| formula | symmetry | system | method | remark | result | experimental value |
|---|---|---|---|---|---|---|
| tetragonal Ga4SnSb2Se | I-4 | start: r²SCAN, carriers: electrons | G0W0 from r²SCAN | - | minimum eigenvalue of the G0W0 electron effective mass tensor 0.04 m₀; G₀W₀ conduction-band effective mass in the heavy-mass direction 0.07 m₀; assured conduction-band density of states effective mass in the G0W0 approximation 0.04 m₀; n-type Fermi surface complexity factor Nv*K* from G0W0 0.8; assured Fermi surface complexity factor for electrons from G0W0 0.8 | - |
| hexagonal Y2CSe | P63/mmc | temperature: 300 | r²SCAN | - | lattice thermal conductivity along the most conductive direction at 300 K (BTE, r2SCAN) 8.64 W/m-K; average lattice thermal conductivity κL at 300 K without isotope scattering (Boltzmann transport equation, r2SCAN) 8.75 W/m-K; four-phonon scattering fraction for heat-carrying modes at 300 K from the Boltzmann transport equation with r2SCAN 7.4 %; phonon MFP at 50% of cumulative κL at 300 K from the Boltzmann transport equation with r2SCAN 21.5 nm; r2SCAN-BTE κl ∥ a at 300 K 8.64 W/m-K; phonon thermal conductivity along b at 300 K from r²SCAN Boltzmann transport calculations 8.64 W/m-K | - |
| Cr2AlB2 MAB phase | - | - | r²SCAN | - | flat-surface solar absorptance 48 %; light transmittance τv of a layer of thickness 10 nm under daylight illumination 18.6 %; plasmonic quality factor −ε1/ε2 at 555 nm 0.00; R(555 nm) 55 % | - |
| tetragonal AgZn2AlS4 | I-42m | start: r²SCAN, carriers: electrons | G0W0 from r²SCAN, with spin-orbit coupling where it matters, averaged at 300 K, over all directions | - | average electron effective mass (G0W0) 0.21 m₀ | - |
| wolframite InTaO4 | - | start: r²SCAN | GW (G0W0 from r²SCAN) | - | calculated band gap Eg 5.71 eV | - |
| trigonal Ca4Ta2O9 | P-3c1 | - | r²SCAN | - | r2SCAN-BTE κl ∥ a at 300 K 4.74 W/m-K; phonon thermal conductivity along b at 300 K from r²SCAN Boltzmann transport calculations 4.74 W/m-K; c-axis κ_lat at 300 K from first-principles Boltzmann transport (r²SCAN) 5.08 W/m-K; phonon MFP at 50% of cumulative κL at 300 K from the Boltzmann transport equation with r2SCAN 43.0 nm; average lattice thermal conductivity κL at 300 K without isotope scattering (Boltzmann transport equation, r2SCAN) 4.90 W/m-K; four-phonon scattering fraction for heat-carrying modes at 300 K from the Boltzmann transport equation with r2SCAN 4.0 % | - |
| tetragonal MgAl | P4/mmm | - | r²SCAN+rVV10 | - | modulus of rigidity 37 GPa; Young's modulus 93 GPa | - |
| Cs4TeO5 | I4 | - | r²SCAN | - | magnetic moment per atom 0.00 Bohr magnetons per atom | - |
| LaBiO4 | C2/c | - | r²SCAN | - | r2SCAN-BTE κl ∥ a at 300 K 5.42 W/m-K; phonon thermal conductivity along b at 300 K from r²SCAN Boltzmann transport calculations 3.72 W/m-K; c-axis κ_lat at 300 K from first-principles Boltzmann transport (r²SCAN) 4.80 W/m-K; phonon MFP at 50% of cumulative κL at 300 K from the Boltzmann transport equation with r2SCAN 28.8 nm; average lattice thermal conductivity κL at 300 K without isotope scattering (Boltzmann transport equation, r2SCAN) 4.38 W/m-K; four-phonon scattering fraction for heat-carrying modes at 300 K from the Boltzmann transport equation with r2SCAN 5.0 % | - |
| CaTi3O7 | Pnma | - | r²SCAN+rVV10 | - | density 3.55 g/cm³; decomposition energy ΔEd (compound minus competing phases) 109 meV/atom; crystal binding energy relative to isolated atoms 6.69 eV atom⁻¹ | - |
| zinc-blende InAs | - | - | HSE06 with spin-orbit coupling where it matters, at 300 K | - | electron density-of-states effective mass (HSE06) 0.02 m₀ | - |
| TaVO4 | I41md | - | r²SCAN | without scattering by spins | r2SCAN-BTE κl ∥ a at 300 K 11.12 W/m-K; phonon thermal conductivity along b at 300 K from r²SCAN Boltzmann transport calculations 11.12 W/m-K; c-axis κ_lat at 300 K from first-principles Boltzmann transport (r²SCAN) 10.62 W/m-K; average lattice thermal conductivity κL at 300 K without isotope scattering (Boltzmann transport equation, r2SCAN) 10.96 W/m-K; lattice thermal conductivity along the most conductive direction at 300 K (BTE, r2SCAN) 11.12 W/m-K | - |
| tetragonal Rb3MgH5 | I4/mcm | - | r²SCAN | - | magnetic moment per atom 0.00 Bohr magnetons per atom | - |
| rhombohedral ZnIn4P4S | R3m | - | r²SCAN+rVV10 | - | volume per atom 24.4 A^3/atom | - |
| InAsO3 | R3m | - | r²SCAN+rVV10 | - | magnetic moment per atom 0.00 Bohr magnetons per atom | - |
| YVO4 | I41/amd | - | HSE | - | volume per atom 13.2 A^3/atom | volume 13.28 Å³/atom (diffraction) |
| Ca2SnO4 | Pbam | - | r²SCAN+rVV10 | - | calculated band gap Eg 3.51 eV | band gap 5.05 eV |
| orthorhombic Ca7Tl3N2 | Cmmm | - | r²SCAN | - | bulk elastic modulus 47 GPa | - |
| LaZnPO | R-3m | (10-14) surface | r²SCAN | - | specific surface energy 0.61 J/m² | - |
| Hf3Co8Cu | R3m | (0001) surface | r²SCAN | - | specific surface energy 2.30 J/m² | - |
| cubic GaCr4S8 | F-43m | - | r²SCAN | - | volume per atom 18.5 A^3/atom | - |
| monoclinic Mn3FeS6 | Pm | - | HSE | - | ΔHf -0.78 eV atom⁻¹ | - |
| tetragonal Cd6In(110) surface | P4/mmm | - | r²SCAN | - | specific surface energy 0.45 J/m² | - |
| cubic Zr2RhCu | Fm-3m | - | r²SCAN+rVV10 | - | calculated band gap Eg 0.00 eV | - |
| trigonal Mn2ScO6(10-12) surface | P-31m | - | r²SCAN | - | specific surface energy 0.98 J/m² | - |
| orthorhombic Ba3Sb2O | Pbam | - | r²SCAN with the gap of HSE06, with independent particles | - | film extinction coefficient at 532 nm 0.35; refractive index n of the film at 532 nm 3.16 | - |
| Cu2InAlSe4 | I-4 | - | Boltzmann equation in r²SCAN+rVV10 | - | fraction of the phonon thermal conductivity carried by interband tunneling at 300 K (r2SCAN BTE) 1.94 %; r2SCAN Boltzmann-transport lattice thermal conductivity anisotropy (highest/lowest direction) at 300 K 1.02; smallest principal value of the lattice thermal conductivity tensor at 300 K from the Boltzmann transport equation with r²SCAN 5.41 W/m-K; mean relative phonon linewidth at 300 K (dispersion-corrected r2SCAN) 2.1 %; lattice thermal conductivity (κxx + κyy + κzz)/3 at 300 K (r2SCAN, BTE) 5.44 W/m-K | - |
| monoclinic Ba2P7Br | P21/m | - | PBEsol, with HSE06's band energies | - | ambipolar carrier mobility 14.4 cm²/(V s) | - |
| rhombohedral Fe8Ir | R-3 | - | r²SCAN | - | bulk elastic modulus 188 GPa | - |
| hexagonal BaPd3Au2(10-11) surface | P6/mmm | - | r²SCAN | - | E_vac − EF 4.20 eV | - |
| monoclinic Zn3TeSe2 | Cc | - | derived from AMSET without the carriers' screening of phonons (r²SCAN's bands fitted to HSE06's, with spin-orbit coupling), and from the phonons' Boltzmann equation (r²SCAN) | - | peak p-type ZT at 900 K with the lattice thermal conductivity scaled from 300 K 0.294 | - |
| scheelite-type NaTcO4 | I41/a | - | r²SCAN | - | bulk elastic modulus 32 GPa | - |